DFT results

[Boltzmann equation in PET-MAD, on a structure that the potential relaxed and DFT didn't] As2BaO8Sr2 (No. 148), temperature: 300: coherence fraction κC/κL at 300 K (MLIP, BTE) = 17.07 %, relative weight of the four-phonon channel in the scattering of phonons that carry heat, from MLIP-based Boltzmann transport at 300 K = 12.5 %, phonon mean free path at 50% cumulative lattice thermal conductivity at 300 K (BTE, machine-learning potential) = 7.1 nm, a-axis lattice thermal conductivity at 300 K (BTE, machine-learned potential) = 1.69 W/(m K), κph,b (300 K, MLIP + BTE) = 1.69 W/(m K), c-axis lattice thermal conductivity at 300 K from the Boltzmann transport equation with a machine-learned potential = 2.50 W/(m K)
[Boltzmann equation in PET-MAD, on a structure that the potential relaxed and DFT didn't] CsGe6K6NaPb2 (No. 205), temperature: 300: coherence fraction κC/κL at 300 K (MLIP, BTE) = 45.22 %, relative weight of the four-phonon channel in the scattering of phonons that carry heat, from MLIP-based Boltzmann transport at 300 K = 8.0 %, phonon mean free path at 50% cumulative lattice thermal conductivity at 300 K (BTE, machine-learning potential) = 10.8 nm, a-axis lattice thermal conductivity at 300 K (BTE, machine-learned potential) = 0.22 W/(m K), κph,b (300 K, MLIP + BTE) = 0.22 W/(m K), c-axis lattice thermal conductivity at 300 K from the Boltzmann transport equation with a machine-learned potential = 0.22 W/(m K)
[Boltzmann equation in PET-MAD, on a structure that the potential relaxed and DFT didn't] InGa3As4 (I-42m), temperature: 300: coherence fraction κC/κL at 300 K (MLIP, BTE) = 0.88 %, relative weight of the four-phonon channel in the scattering of phonons that carry heat, from MLIP-based Boltzmann transport at 300 K = 10.5 %, phonon mean free path at 50% cumulative lattice thermal conductivity at 300 K (BTE, machine-learning potential) = 207.7 nm, a-axis lattice thermal conductivity at 300 K (BTE, machine-learned potential) = 19.77 W/(m K), κph,b (300 K, MLIP + BTE) = 19.77 W/(m K), c-axis lattice thermal conductivity at 300 K from the Boltzmann transport equation with a machine-learned potential = 17.91 W/(m K)
[Boltzmann equation in PET-MAD, on a structure that the potential relaxed and DFT didn't] CuPdO2 (Pmna), temperature: 300: coherence fraction κC/κL at 300 K (MLIP, BTE) = 0.47 %, relative weight of the four-phonon channel in the scattering of phonons that carry heat, from MLIP-based Boltzmann transport at 300 K = 8.9 %, phonon mean free path at 50% cumulative lattice thermal conductivity at 300 K (BTE, machine-learning potential) = 100.1 nm, a-axis lattice thermal conductivity at 300 K (BTE, machine-learned potential) = 37.78 W/(m K), κph,b (300 K, MLIP + BTE) = 32.05 W/(m K), c-axis lattice thermal conductivity at 300 K from the Boltzmann transport equation with a machine-learned potential = 37.02 W/(m K)
[Boltzmann equation in PET-MAD, on a structure that the potential relaxed and DFT didn't] Rb2NaTlZn6O8 (P21), temperature: 300: coherence fraction κC/κL at 300 K (MLIP, BTE) = 39.67 %, relative weight of the four-phonon channel in the scattering of phonons that carry heat, from MLIP-based Boltzmann transport at 300 K = 8.4 %, phonon mean free path at 50% cumulative lattice thermal conductivity at 300 K (BTE, machine-learning potential) = 6.2 nm, a-axis lattice thermal conductivity at 300 K (BTE, machine-learned potential) = 0.82 W/(m K), κph,b (300 K, MLIP + BTE) = 1.03 W/(m K), c-axis lattice thermal conductivity at 300 K from the Boltzmann transport equation with a machine-learned potential = 1.29 W/(m K)
[Boltzmann equation in PET-MAD, on a structure that the potential relaxed and DFT didn't] KGa5SnP6 (P3m1), temperature: 300: coherence fraction κC/κL at 300 K (MLIP, BTE) = 0.65 %, relative weight of the four-phonon channel in the scattering of phonons that carry heat, from MLIP-based Boltzmann transport at 300 K = 10.2 %, phonon mean free path at 50% cumulative lattice thermal conductivity at 300 K (BTE, machine-learning potential) = 71.6 nm, a-axis lattice thermal conductivity at 300 K (BTE, machine-learned potential) = 20.05 W/(m K), κph,b (300 K, MLIP + BTE) = 20.05 W/(m K), c-axis lattice thermal conductivity at 300 K from the Boltzmann transport equation with a machine-learned potential = 4.16 W/(m K)
[Boltzmann equation in PET-MAD, on a structure that the potential relaxed and DFT didn't] B4ScY (No. 191), temperature: 300: coherence fraction κC/κL at 300 K (MLIP, BTE) = 0.25 %, relative weight of the four-phonon channel in the scattering of phonons that carry heat, from MLIP-based Boltzmann transport at 300 K = 5.5 %, phonon mean free path at 50% cumulative lattice thermal conductivity at 300 K (BTE, machine-learning potential) = 94.4 nm, a-axis lattice thermal conductivity at 300 K (BTE, machine-learned potential) = 51.14 W/(m K), κph,b (300 K, MLIP + BTE) = 51.14 W/(m K), c-axis lattice thermal conductivity at 300 K from the Boltzmann transport equation with a machine-learned potential = 41.50 W/(m K)
[Boltzmann equation in PET-MAD, on a structure that the potential relaxed and DFT didn't] ScSe2 (No. 12), temperature: 300: coherence fraction κC/κL at 300 K (MLIP, BTE) = 2.60 %, relative weight of the four-phonon channel in the scattering of phonons that carry heat, from MLIP-based Boltzmann transport at 300 K = 8.7 %, phonon mean free path at 50% cumulative lattice thermal conductivity at 300 K (BTE, machine-learning potential) = 20.9 nm, a-axis lattice thermal conductivity at 300 K (BTE, machine-learned potential) = 2.05 W/(m K), κph,b (300 K, MLIP + BTE) = 6.81 W/(m K), c-axis lattice thermal conductivity at 300 K from the Boltzmann transport equation with a machine-learned potential = 6.05 W/(m K)
[Boltzmann equation in PET-MAD, on a structure that the potential relaxed and DFT didn't] Ag2CdGeTe4 (No. 7), temperature: 300: coherence fraction κC/κL at 300 K (MLIP, BTE) = 11.13 %, relative weight of the four-phonon channel in the scattering of phonons that carry heat, from MLIP-based Boltzmann transport at 300 K = 18.5 %, phonon mean free path at 50% cumulative lattice thermal conductivity at 300 K (BTE, machine-learning potential) = 51.7 nm, a-axis lattice thermal conductivity at 300 K (BTE, machine-learned potential) = 0.93 W/(m K), κph,b (300 K, MLIP + BTE) = 0.86 W/(m K), c-axis lattice thermal conductivity at 300 K from the Boltzmann transport equation with a machine-learned potential = 0.87 W/(m K)
[Boltzmann equation in PET-MAD, on a structure that the potential relaxed and DFT didn't] scandium disilicate (No. 12), temperature: 300: coherence fraction κC/κL at 300 K (MLIP, BTE) = 4.00 %, relative weight of the four-phonon channel in the scattering of phonons that carry heat, from MLIP-based Boltzmann transport at 300 K = 9.0 %, phonon mean free path at 50% cumulative lattice thermal conductivity at 300 K (BTE, machine-learning potential) = 42.7 nm, a-axis lattice thermal conductivity at 300 K (BTE, machine-learned potential) = 10.89 W/(m K), κph,b (300 K, MLIP + BTE) = 9.38 W/(m K), c-axis lattice thermal conductivity at 300 K from the Boltzmann transport equation with a machine-learned potential = 11.08 W/(m K); vs experiment: thermal conductivity = 9.3 W/(m K) (polycrystal, 295 K, steady-state thermoreflectance)
[Boltzmann equation in PET-OMat, on a structure that the potential relaxed and DFT didn't] CuHg3O4 (C2/c), temperature: 300: coherence fraction κC/κL at 300 K (MLIP, BTE) = 27.00 %, relative weight of the four-phonon channel in the scattering of phonons that carry heat, from MLIP-based Boltzmann transport at 300 K = 23.0 %, phonon mean free path at 50% cumulative lattice thermal conductivity at 300 K (BTE, machine-learning potential) = 4.2 nm, a-axis lattice thermal conductivity at 300 K (BTE, machine-learned potential) = 1.17 W/(m K), κph,b (300 K, MLIP + BTE) = 1.15 W/(m K), c-axis lattice thermal conductivity at 300 K from the Boltzmann transport equation with a machine-learned potential = 1.28 W/(m K)
[Boltzmann equation in PET-MAD, on a structure that the potential relaxed and DFT didn't] Ga2GeMgN4 (No. 121), temperature: 300: coherence fraction κC/κL at 300 K (MLIP, BTE) = 0.25 %, relative weight of the four-phonon channel in the scattering of phonons that carry heat, from MLIP-based Boltzmann transport at 300 K = 2.0 %, phonon mean free path at 50% cumulative lattice thermal conductivity at 300 K (BTE, machine-learning potential) = 313.2 nm, a-axis lattice thermal conductivity at 300 K (BTE, machine-learned potential) = 87.41 W/(m K), κph,b (300 K, MLIP + BTE) = 87.41 W/(m K), c-axis lattice thermal conductivity at 300 K from the Boltzmann transport equation with a machine-learned potential = 85.64 W/(m K)
[Boltzmann equation in PET-MAD, on a structure that the potential relaxed and DFT didn't] Cs3ScTe3 (No. 64), temperature: 300: coherence fraction κC/κL at 300 K (MLIP, BTE) = 43.77 %, relative weight of the four-phonon channel in the scattering of phonons that carry heat, from MLIP-based Boltzmann transport at 300 K = 15.0 %, phonon mean free path at 50% cumulative lattice thermal conductivity at 300 K (BTE, machine-learning potential) = 5.4 nm, a-axis lattice thermal conductivity at 300 K (BTE, machine-learned potential) = 0.21 W/(m K), κph,b (300 K, MLIP + BTE) = 0.17 W/(m K), c-axis lattice thermal conductivity at 300 K from the Boltzmann transport equation with a machine-learned potential = 0.26 W/(m K)
[Boltzmann equation in PET-MAD, on a structure that the potential relaxed and DFT didn't] ZrNiSn (F-43m), temperature: 300: coherence fraction κC/κL at 300 K (MLIP, BTE) = 0.90 %, relative weight of the four-phonon channel in the scattering of phonons that carry heat, from MLIP-based Boltzmann transport at 300 K = 3.9 %, phonon mean free path at 50% cumulative lattice thermal conductivity at 300 K (BTE, machine-learning potential) = 36.5 nm, a-axis lattice thermal conductivity at 300 K (BTE, machine-learned potential) = 14.44 W/(m K), κph,b (300 K, MLIP + BTE) = 14.44 W/(m K), c-axis lattice thermal conductivity at 300 K from the Boltzmann transport equation with a machine-learned potential = 14.44 W/(m K); vs experiment: thermal conductivity = 10 W/(m K) (half-Heusler, lattice part, approximate), thermal conductivity = 11.14 W/(m K) (half-Heusler, 298 K)
[Boltzmann equation in PET-MAD, on a structure that the potential relaxed and DFT didn't] HfN6Re2W (No. 38), temperature: 300: coherence fraction κC/κL at 300 K (MLIP, BTE) = 0.49 %, relative weight of the four-phonon channel in the scattering of phonons that carry heat, from MLIP-based Boltzmann transport at 300 K = 2.4 %, phonon mean free path at 50% cumulative lattice thermal conductivity at 300 K (BTE, machine-learning potential) = 88.0 nm, a-axis lattice thermal conductivity at 300 K (BTE, machine-learned potential) = 21.29 W/(m K), κph,b (300 K, MLIP + BTE) = 39.62 W/(m K), c-axis lattice thermal conductivity at 300 K from the Boltzmann transport equation with a machine-learned potential = 39.30 W/(m K)
[Boltzmann equation in PET-MAD, on a structure that the potential relaxed and DFT didn't] potassium cuprate(III) (No. 63), temperature: 300, grain: 50: coherence fraction κC/κL at 300 K (MLIP, BTE) = 6.98 %, relative weight of the four-phonon channel in the scattering of phonons that carry heat, from MLIP-based Boltzmann transport at 300 K = 22.0 %, phonon mean free path at 50% cumulative lattice thermal conductivity at 300 K (BTE, machine-learning potential) = 4.8 nm, a-axis lattice thermal conductivity at 300 K (BTE, machine-learned potential) = 1.01 W/(m K), κph,b (300 K, MLIP + BTE) = 1.44 W/(m K), c-axis lattice thermal conductivity at 300 K from the Boltzmann transport equation with a machine-learned potential = 8.87 W/(m K)
[Boltzmann equation in PET-MAD, on a structure that the potential relaxed and DFT didn't] Ge2O6Sn (No. 162), temperature: 300: coherence fraction κC/κL at 300 K (MLIP, BTE) = 1.40 %, relative weight of the four-phonon channel in the scattering of phonons that carry heat, from MLIP-based Boltzmann transport at 300 K = 2.3 %, phonon mean free path at 50% cumulative lattice thermal conductivity at 300 K (BTE, machine-learning potential) = 83.0 nm, a-axis lattice thermal conductivity at 300 K (BTE, machine-learned potential) = 28.51 W/(m K), κph,b (300 K, MLIP + BTE) = 28.51 W/(m K), c-axis lattice thermal conductivity at 300 K from the Boltzmann transport equation with a machine-learned potential = 29.79 W/(m K)
[Boltzmann equation in PET-OMat, on a structure that the potential relaxed and DFT didn't] Ba2BiGdO6 (No. 12), temperature: 300: coherence fraction κC/κL at 300 K (MLIP, BTE) = 17.79 %, relative weight of the four-phonon channel in the scattering of phonons that carry heat, from MLIP-based Boltzmann transport at 300 K = 15.0 %, phonon mean free path at 50% cumulative lattice thermal conductivity at 300 K (BTE, machine-learning potential) = 5.4 nm, a-axis lattice thermal conductivity at 300 K (BTE, machine-learned potential) = 2.13 W/(m K), κph,b (300 K, MLIP + BTE) = 1.66 W/(m K), c-axis lattice thermal conductivity at 300 K from the Boltzmann transport equation with a machine-learned potential = 1.69 W/(m K)
[Boltzmann equation in PET-MAD, on a structure that the potential relaxed and DFT didn't] Al3P4RbSn (No. 156), temperature: 300: coherence fraction κC/κL at 300 K (MLIP, BTE) = 0.98 %, relative weight of the four-phonon channel in the scattering of phonons that carry heat, from MLIP-based Boltzmann transport at 300 K = 9.4 %, phonon mean free path at 50% cumulative lattice thermal conductivity at 300 K (BTE, machine-learning potential) = 24.0 nm, a-axis lattice thermal conductivity at 300 K (BTE, machine-learned potential) = 11.87 W/(m K), κph,b (300 K, MLIP + BTE) = 11.87 W/(m K), c-axis lattice thermal conductivity at 300 K from the Boltzmann transport equation with a machine-learned potential = 2.52 W/(m K)
[Boltzmann equation in PET-MAD, on a structure that the potential relaxed and DFT didn't] CsCu4InSnAs4Se12 (I-4), temperature: 300: coherence fraction κC/κL at 300 K (MLIP, BTE) = 15.00 %, relative weight of the four-phonon channel in the scattering of phonons that carry heat, from MLIP-based Boltzmann transport at 300 K = 17.0 %, phonon mean free path at 50% cumulative lattice thermal conductivity at 300 K (BTE, machine-learning potential) = 45.0 nm, a-axis lattice thermal conductivity at 300 K (BTE, machine-learned potential) = 0.94 W/(m K), κph,b (300 K, MLIP + BTE) = 0.94 W/(m K), c-axis lattice thermal conductivity at 300 K from the Boltzmann transport equation with a machine-learned potential = 0.80 W/(m K)
[Boltzmann equation in PET-MAD, on a structure that the potential relaxed and DFT didn't] As3B4P (No. 215), temperature: 300: coherence fraction κC/κL at 300 K (MLIP, BTE) = 0.18 %, relative weight of the four-phonon channel in the scattering of phonons that carry heat, from MLIP-based Boltzmann transport at 300 K = 7.5 %, phonon mean free path at 50% cumulative lattice thermal conductivity at 300 K (BTE, machine-learning potential) = 518.8 nm, a-axis lattice thermal conductivity at 300 K (BTE, machine-learned potential) = 339.51 W/(m K), κph,b (300 K, MLIP + BTE) = 339.51 W/(m K), c-axis lattice thermal conductivity at 300 K from the Boltzmann transport equation with a machine-learned potential = 339.51 W/(m K)
[Boltzmann equation in PET-MAD, on a structure that the potential relaxed and DFT didn't] Al2Ca3Si2Te2 (No. 166), temperature: 300: coherence fraction κC/κL at 300 K (MLIP, BTE) = 2.75 %, relative weight of the four-phonon channel in the scattering of phonons that carry heat, from MLIP-based Boltzmann transport at 300 K = 7.6 %, phonon mean free path at 50% cumulative lattice thermal conductivity at 300 K (BTE, machine-learning potential) = 30.7 nm, a-axis lattice thermal conductivity at 300 K (BTE, machine-learned potential) = 4.94 W/(m K), κph,b (300 K, MLIP + BTE) = 4.94 W/(m K), c-axis lattice thermal conductivity at 300 K from the Boltzmann transport equation with a machine-learned potential = 3.38 W/(m K)
[Boltzmann equation in PET-MAD, on a structure that the potential relaxed and DFT didn't] AsBeHSr (No. 129), temperature: 300, grain: 50: coherence fraction κC/κL at 300 K (MLIP, BTE) = 1.02 %, relative weight of the four-phonon channel in the scattering of phonons that carry heat, from MLIP-based Boltzmann transport at 300 K = 15.8 %, phonon mean free path at 50% cumulative lattice thermal conductivity at 300 K (BTE, machine-learning potential) = 25.2 nm, a-axis lattice thermal conductivity at 300 K (BTE, machine-learned potential) = 14.78 W/(m K), κph,b (300 K, MLIP + BTE) = 14.78 W/(m K), c-axis lattice thermal conductivity at 300 K from the Boltzmann transport equation with a machine-learned potential = 5.78 W/(m K)
[Boltzmann equation in PET-MAD, on a structure that the potential relaxed and DFT didn't] BeGeLi2S4 (No. 82), temperature: 300: coherence fraction κC/κL at 300 K (MLIP, BTE) = 0.77 %, relative weight of the four-phonon channel in the scattering of phonons that carry heat, from MLIP-based Boltzmann transport at 300 K = 9.2 %, phonon mean free path at 50% cumulative lattice thermal conductivity at 300 K (BTE, machine-learning potential) = 90.7 nm, a-axis lattice thermal conductivity at 300 K (BTE, machine-learned potential) = 12.06 W/(m K), κph,b (300 K, MLIP + BTE) = 12.06 W/(m K), c-axis lattice thermal conductivity at 300 K from the Boltzmann transport equation with a machine-learned potential = 15.86 W/(m K)